First-principles data

Ga2AlPAs2 [P3m1], -1% biaxial strain in the (0001) plane | MACE-MPA-0 (machine-learned potential) | volume: 22.3 Å3/atom
cubic Laves phase HfV₂ | PBEsol | volume: 15.7 Å3/atom [measured: volume 16.54 Å³/atom (diffraction)]
CoNb₃S₆ [P6₃22, no. 182] | PBEsol | volume: 16.0 Å3/atom
Pt2ZnSn [F-43m], at 4 GPa | PBEsol | volume: 15.9 Å3/atom
Cu₂LiScF₆ [Fm3̄m, no. 225], at 6 GPa | r²SCAN | volume: 11.0 Å3/atom
ordered GaP₀.₅As₀.₅ [F4̄3m, no. 216] | revPBE+D3 | volume: 22.1 Å3/atom
strontium dioxide [I4/mmm, no. 139] | MACE-MPA-0 (machine-learned potential) | volume: 14.8 Å3/atom [measured: volume 13.76 Å³/atom (diffraction)]
titanium(IV) oxide [P3₂21, no. 154] | Buckingham (force field) | volume: 21.4 Å3/atom [measured: TiO2 (P42/mnm): volume 10.41 Å³/atom (diffraction)]